Simulation summary

| Crystal | Space group | Case | Functional | Calculated band gap Eg [eV] | lab value |
|---|---|---|---|---|---|
| TiSe2 (titanium diselenide) | R-3m | pressure: 8 GPa | HSE06+D3(BJ) | 0.00 | TiSe2 (1T, normal state (1x1x1), P-3m1) at ambient pressure: band gap = 0.08 eV (300 K, ARPES) |
| La2MnPt3As4 | P-4m2 | spin-polarized, FM | hybrid DFT (HSE06) | 0.00 | - |
| Li3CoC4 | Immm | - | PBEsol+DMFT | 0.00 | - |
| Mg3Zn3Se5Te | P3m1 | - | hybrid DFT (HSE06) | 1.86 | - |